Simulation summary

Q: What does PBEsol give for Hf2Ge in I4/mcm?
A: The electrical resistivity at 300 K is 21.9 μΩ·cm.
Measurements on Hf2Ge (I4/mcm) find a resistivity of 40 μΩ cm (polycrystal, 293 K, four-probe).